DFT results

Crystal  Symmetry  System  measured  Functional  Remark  Ionization potential (IP) [eV]
trigonal Zn3SSeTe(11-20)  P3m1  8.2 Å thick film  -  PBEsol  -  5.57
orthorhombic SiO2(010)  Pna21  10.6 Å thick film  SiO2 (amorphous): ionisation energy 9.4 eV  PBEsol  -  8.02
hexagonal Na3Sb  P63/mmc  (10-11) surface, 8.3 Å film  Na3Sb (P63/mmc): ionisation energy 3.1 eV (film, effective photoemission threshold of photocathode)  PBEsol  -  2.79
tetragonal Sn4PbSe5(110)  I4/mmm  6.0 Å thick film  -  PBE  -  3.96
rhombohedral PbPTe3  R-3  nanosheet, 1-layer  -  LDA  -  5.37
1T-SnSe2  -  nanosheet, 4 layers thick  -  r2SCAN+rVV10  -  6.18
orthorhombic MgSiN2(100)  -  10.6 Å thick film  -  PBE  -  4.78
BaTe3  P-421m  (100) surface, 15.8 Å film  -  PBE  -  4.21
pyrite-type SnO2  Pa-3  (001) surface, 5.1 Å film  SnO2 (P42/mnm): ionisation energy 8.6 eV  PBE+D3  -  7.48
ferroelectric NbLiO3(11-20)  -  10.1 Å thick film  -  r2SCAN  -  7.26
Pb3SnS2Se2  -  nanosheet  -  PBEsol  doubtful  4.27
rhombohedral Sn2Pb3S4Se(11-20)  R3m  6.4 Å thick film  -  WC  -  4.36
wurtzite AlN(10-10)  P63mc  5.4 Å thick film  AlN (P63mc): ionisation energy 9.5 eV (air-exposed epitaxial film, unchanged after sputter and anneal, synchrotron ARUPS)  LDA  -  5.94
zinc blende GaAs(110)  F-43m  16.3 Å thick film  ionisation energy 5.5 eV (zinc blende, single crystal, (110) face, cleaved in UHV)  PBE  -  4.91
trigonal GaIn2As2Sb(11-20)  P3m1  4.3 Å thick film  -  PBEsol  -  5.08
wurtzite Si0.5Ge0.5(10-10)  -  H-terminated 10.2 Å slab  -  SCAN  -  4.61
tetragonal NbTaMgO6(101)  P-421m  8.4 Å thick film  -  WC  -  7.53
fergusonite NbYO4(010)  -  16.4 Å thick film  -  r2SCAN  -  7.41
4H-SnS2  -  nanosheet, 4 layers thick  SnS2 (P-3m1): ionisation energy 6.44 eV (single crystal, 300 K, slight surface contamination, possible band bending, XPS)  r2SCAN+rVV10  -  6.92
rhombohedral ordered InP0.5As0.5(11-20)  R3m  10.6 Å thick film  -  rev-vdW-DF2  -  5.15
monoclinic ordered SnS0.5Se0.5  P21/m  nanosheet, 1-layer  -  rev-vdW-DF2  -  4.56
rhombohedral MoS2  -  nanosheet, 1-layer  MoS2 (2H monolayer, P63/mmc): ionisation energy 6.02 eV (monolayer, UPS)  r2SCAN+D3(BJ)-ATM  -  6.13
tetragonal VNa3O4(100)  I-42m  10.0 Å thick film  -  PBE  -  5.25
orthorhombic ordered Mg0.5Zn0.5O(010)  Pmc21  11.2 Å thick film  -  PBEsol  -  5.18
HfSi4C5  I-4  (100) surface, 7.1 Å film  -  MS2  -  5.09
rhombohedral BiSbSe2Te  R3m  nanosheet, 1-layer  -  RPBE+D3  -  5.56
orthorhombic ordered Ge0.5Si0.5O2(010)  Cmmm  9.2 Å thick film  -  HSE06@PBE  -  8.87
trigonal ordered GaP0.5As0.5(11-20)  P3m1  5.9 Å thick film  -  PBE  -  5.44
hexagonal Y2O3(0001)  P-3m1  11.6 Å thick film  -  MS2  -  6.42
rhombohedral Sb2STe2  R3m  nanosheet, 1-layer  -  PBE+D3(BJ)  doubtful  4.81
zinc blende AlSb(110)  -  11.0 Å thick film  ionisation energy 5.22 eV (single crystal, (110) face, 2e+17 carriers per cm³, 300 K, p-type, photoemission threshold)  r2SCAN  -  5.08
CuPt-ordered In0.5Ga0.5Sb(11-20)  -  9.1 Å thick film  -  r2SCAN  -  4.80